DFT results

Calculations on tetragonal TiWRu₃Co₃ (P-4m2) (biaxially strained by -1% in the (100) plane) with MACE-MPA-0 (machine-learned potential) yield a mean atomic volume of 13.0 Å^3/atom.

With DFT-PBEsol, we obtain for CuAgAl2Te4 (P1) (+2% biaxial strain in the (001) plane) a mean atomic volume of 29.2 Å^3/atom.

Calculations on cubic YPd₂Bi (Pm-3m) with DFT (r2SCAN) yield a mean atomic volume of 21.2 Å^3/atom.

With PET-OMat-S (machine-learned potential), we obtain for rhombohedral Ta₂Nb₂SiC₂ (R3m) a mean atomic volume of 14.2 Å^3/atom.

With EAM (force field), we obtain for orthorhombic FeCo₃Ag (Cmcm) a mean atomic volume of 12.7 Å^3/atom.

With PET-OMat-S (machine-learned potential), we obtain for tetragonal Ti₂Co (I4/mmm) (+2.4% axial strain in the [110] direction) a mean atomic volume of 14.4 Å^3/atom. Measurements on unstrained Ti2Co (Fd-3m) find a volume of 12.70 Å³/atom (diffraction).

With DFT-PBEsol, we obtain for rhombohedral PtIn₂GeO₆ (R3) a mean atomic volume of 11.9 Å^3/atom.

Calculations on monoclinic Pb₂MgSnSe₂S₂ (Pm) with PET-MAD-S 1.6 (machine-learned potential) yield a mean atomic volume of 25.5 Å^3/atom.

Calculations on cubic Sc₂Ti₂O₇ (Fd-3m) (under 4 GPa pressure) with hybrid DFT (HSE06) yield a mean atomic volume of 10.5 Å^3/atom.

Calculations on tetragonal Sn₄GeTe₅ (I4) (biaxially strained by +3% in the (001) plane) with DFT-PBEsol yield a mean atomic volume of 31.8 Å^3/atom.

Calculations on LiYbAu2P2 (P-3m1) with r²SCAN+rVV10 yield a mean atomic volume of 18.0 Å^3/atom.

With MACE-MPA-0 (machine-learned potential), we obtain for HgCd2S2Se (I4mm) a mean atomic volume of 22.2 Å^3/atom.

With rSCAN, we obtain for orthorhombic TiSe₂ (Pbcn) a mean atomic volume of 22.1 Å^3/atom. Measurements on TiSe2 (P-3m1) find a volume of 21.60 Å³/atom (diffraction).

Calculations on SnAl2GeP4 (Amm2) (Amm2 order with 100% unlike pairs) with DFT-PBEsol yield a mean atomic volume of 20.6 Å^3/atom.

With DFT (r2SCAN), we obtain for hexagonal AlB₂ (P6/mmm) (-2% axial strain in the [1-100] direction) a mean atomic volume of 8.3 Å^3/atom.

Calculations on orthorhombic Hg₉Li (Pmmm) with DFT (r2SCAN) yield a mean atomic volume of 24.5 Å^3/atom.